Calculations on ordered CsTlBr₁.₅Cl₁.₅ [Fmm2] (+0.8% [010] uniaxial strain) with PBEsol yield a hole mass (harmonic mean over directions) of 0.490 m_e, an energy relative to the unstrained cell of 0.187 meV/atom and a uniaxial stress, positive in tension of 0.260 GPa.
Calculations on ReMoO6 [Pmm2] with SevenNet-l3i5 (machine-learned potential) yield a volume of 14 Å³/atom.
With MACE-MPA-0 (machine-learned potential), we obtain for GePbCSn [Pmm2] (remark: doubtful: it relaxed to a cell whose proportions differ from the given one's by over 8%) a volume of 24 Å³/atom.
Calculations on ordered In₁.₅Ga₀.₅O₃ [R3] (+1% equibiaxial strain in (0001)) with PBE yield a calculated smallest direct gap of 1.180 eV.
Calculations on a nanosheet of InSbTe₃ with HSE03 yield a work function of 5.3 eV.
With MACE-MPA-0+D3(BJ) (machine-learned potential), we obtain for magnesium titanium trioxide [C2/m] (+1.5% equibiaxial strain in (001)) a volume of 11 Å³/atom. Experimentally, unstrained MgTiO3 (R-3) has a volume of 10.25 Å³/atom (diffraction).
With MACE-MPA-0 (machine-learned potential), we obtain for MnOTe [Imm2] (-2% equibiaxial strain in (001)) (remark: doubtful) an energy relative to the unstrained cell of 0.655 meV/atom and a mean in-plane stress, positive in tension of -0.362 GPa.
With PBEsol, we obtain for Cd2SeTe [R3m] (on the lattice of Hg2SeTe) (remark: doubtful: the gap is so narrow that the bands may be crossed or inverted) a calculated smallest direct gap of 0.092 eV.
With AM05, we obtain for delafossite CuInO2 [R-3m] a volume of 14 Å³/atom. As measured, it has a volume of 13.60 Å³/atom (diffraction).
With HSE06@PBE, we obtain for LiBeAs [P6₃/mmc] (in the unit cell of LiBeSb) a calculated band gap of 2.1 eV.
With HSE06, we obtain for Ba₂PbHfO₆ [Fm3̄m] a calculated band gap of 3.9 eV.
With revPBE, we obtain for red copper oxide [Pn3̄m] a volume of 14 Å³/atom. Measurements on it find a volume of 12.97 Å³/atom (diffraction).
Calculations on Ge₅Si₉ [R3m] with GFN1-xTB (tight binding) yield a volume of 23 Å³/atom.
With r²SCAN, we obtain for SnSiO4 [P2] (+3% uniaxial strain along [100]) a calculated smallest direct gap of 2.725 eV.
With PBE+D3, we obtain for Al3PAs2 [Imm2] (-1% uniaxial strain along [010]) a volume of 22 Å³/atom.
With rVV10, we obtain for hafnium(IV) chloride [P2/c] an electron effective mass of 2.37 m_e.
Calculations on ilmenite cadmium metastannate [R3̄] (-0.5% equibiaxial strain in (0001)) with PBEsol yield a calculated band gap of 1.1 eV. Experiment gives unstrained CdSnO3 (ilmenite, R-3) a band gap of 3.07 eV.
Calculations on Pt3Zn3Sn2 [Pm] (+0.8% uniaxial strain along [010]) with PBE yield a volume of 19 Å³/atom.
Calculations on Ba₃ZrTi₂O₉ [Pmm2] with PBEsol yield a longest distance from O to its first shell of neighbours of 2.125 Å.
With PBEsol, we obtain for PbCdSeTe [Amm2] a formation energy of -0.3 eV/atom.
Calculations on Sc₂PtGa [Fm3̄m] with PBE yield a lattice constant a of 6.673 Å, a density of 7.930 g/cm³ and a mean distance to the nearest neighbour of 2.889 Å.
Calculations on Al₅InN₆ [C2/m] with PBEsol yield a mean distance from the Al site to its 6 nearest neighbours of 2.062 Å.
Calculations on Cd2Mn3O8 [C2/m] (+3% biaxial strain in the (010) plane, other dimensions held) with LDA yield a mean distance to the nearest neighbour of 1.934 Å, a shortest distance from O to its first shell of neighbours of 1.840 Å and a longest distance from O to its first shell of neighbours of 1.962 Å.
Calculations on Ge₂SiN₄ [Cc] with PBEsol yield a calculated band gap of 2.6 eV.